Simulation summary

Task: estimate the DFT (r2SCAN) result for orthorhombic-I HfO2 [Pbca].
Answer: lattice parameter a 5.040 Å, b-axis lattice constant 9.969 Å, c-axis lattice parameter 5.206 Å, mass per unit volume 10.69 g/cm3, nearest-neighbor distance averaged over all atoms 2.069 Å and shortest Hf–neighbor distance in the first coordination shell 2.035 Å
In experiments on it, a = 5.06, b = 10.017, c = 5.228 Å (diffraction, on the paper's own axes). In experiments on HfO2 (phase not stated), the density is 10.108 g/cm³ (X-ray diffraction).

Q: What does DFT (r2SCAN) give for ordered CaAuGa1.5Al0.5 [Cm]?
A: The lattice parameter a is 10.33 Å, the b-axis lattice constant is 4.464 Å, the c-axis lattice parameter is 6.806 Å, the mass per unit volume is 7.518 g/cm3, the nearest-neighbor distance averaged over all atoms is 2.730 Å and the conventional unit-cell parameter β is 90.42 °.